DFT results

1. AlGaAsP (Pmm2), 2:2 superlattice: PBE CBM effective mass 0.14 m_0
2. gallium sesquioxide (Cmc2_1): PET-OMAD-S (machine-learned potential) volume per atom 14.4 Å3/atom; vs expt.: Ga2O3 (C2/m): volume = 10.44 Å³/atom (273 K, diffraction)
3. Al4N2PAs (Pm): PW91 mean density of states in a window of roughly ±0.4 eV centred on EF 0.081 states/eV per atom
4. ordered In0.5Ga0.5Sb (P3m1), 4:4 superlattice: AM05 theoretical VBM–CBM gap 0.00 eV; vs expt.: In0.5Ga0.5Sb (alloy, F-43m): band gap = 0.34 eV
5. BaSrHfSnO6 (F-43m), 1 + 1 superlattice: SevenNet-0 (machine-learned potential) volume per atom 14.4 Å3/atom
6. Zn4TeSSe2 (P3m1), 3:3 superlattice: r2SCAN CBM effective mass 0.15 m_0
7. In3NPSb (P3m1): PBEsol volume per atom 24.9 Å3/atom
8. hP12-tungsten diboride: r2SCAN theoretical VBM–CBM gap 0.00 eV; vs expt.: band gap = 0 eV (metallic, no gap)
9. BiSbSTe2, nanosheet, parallel bilayer, Te-on-Sb stacking: PBE+D3 (remark: doubtful) ionisation energy 4.96 eV
10. Ga4N2AsP (Pm), 1 + 1 superlattice: PBEsol mass per unit volume 5.437 g/cc, ⟨dNN⟩ 2.068 Å, unit-cell parameter a 5.751 Å, unit-cell parameter b 3.506 Å, lattice constant c 6.253 Å, lattice parameter β (conventional cell) 90.04 deg
11. ordered InSe0.5S0.5, nanosheet: PBEsol+D3(BJ) (remark: doubtful) ionisation energy 6.12 eV
12. InGaSSe, nanosheet, 2L, θ = 180°, Se atop S: PBEsol+D3 bilayer binding energy 0.190 J m-2
13. ordered Ti0.5Zr0.5N (C2/m): PET-OMat-S (machine-learned potential) ΔHf -1.75 eV/atom
14. Co2AgZn (C2/m): LDA mass per unit volume 9.915 g/cc, ⟨dNN⟩ 2.482 Å, unit-cell parameter a 8.658 Å, unit-cell parameter b 2.621 Å, lattice constant c 4.389 Å, lattice parameter β (conventional cell) 101.7 deg
15. SiSSe, nanosheet: HSE06@PBE theoretical VBM–CBM gap 1.35 eV
16. ordered GaSb0.5As0.5 (Pmm2), 3:3 superlattice: PBEsol average bond length from As to its 4 closest atoms 2.486 Å
17. In2AlGaP4 (P-4m2), 1:1 superlattice: PET-OMAD-S (machine-learned potential) volume per atom 22.7 Å3/atom
18. Bi2AlRuO6 (R3), 2:2 superlattice: r2SCAN ΔHf -1.68 eV/atom
19. SrMgF4 (P4/mmm): PBEsol ΔHf -3.58 eV/atom
20. Mo4S4Se3Te (Pm): r2SCAN+D3(BJ) ΔHf -0.83 eV/atom
21. Hf2GeSiO8 (I-4): AM05 CBM effective mass 1.19 m_0
22. half-Heusler TiPtGe (F-43m): PBE CBM effective mass 0.56 m_0
23. LaYSc2O6 (P-6m2), 2:2 superlattice: MACE-MPA-0 (machine-learned potential) volume per atom 14.5 Å3/atom
24. PtNiSiGe (P2_1), 2:2 superlattice: PBEsol (remark: doubtful: it includes the strain energy of another functional's geometry) ΔHf -0.53 eV/atom
25. tetragonal PbTiO3 (P4mm): revTPSS (remark: doubtful) CBM effective mass 1.03 m_0
26. ZrTaCP (P4/mmm): PBEsol volume per atom 14.3 Å3/atom
27. AlAsS2Se2 (P-4): PBE+rVV10L hole effective mass (harmonic mean over directions) 0.622 m_0
28. manganese disulphide, nanosheet, bilayer, 180° twist, S on top of S: PBE+D3(BJ) mean density of states in a window of roughly ±0.2 eV centred on EF 0.326 states/eV per atom, electron spin polarization in an energy window around EF -19.70 %, max. atomic spin moment ms 2.655 μ_B, bilayer binding energy 0.250 J m-2
29. BiSbTe3, nanosheet, bilayer, 0° twist, Te over deeper-lying Te: PBE+D3 (remark: doubtful) conduction band minimum below the vacuum level 4.46 eV
30. ordered W0.5Mo0.5Se2 (P-6m2): SevenNet-0+D3(BJ) (machine-learned potential) ΔHf -0.70 eV/atom
31. Zr2CoP (P21/m): WC mean density of states in a window of roughly ±0.4 eV centred on EF 0.843 states/eV per atom
32. stannic sulfide, nanosheet, bilayer, 180° twist, S on top of S: PBE+D3(BJ) ionisation energy 6.74 eV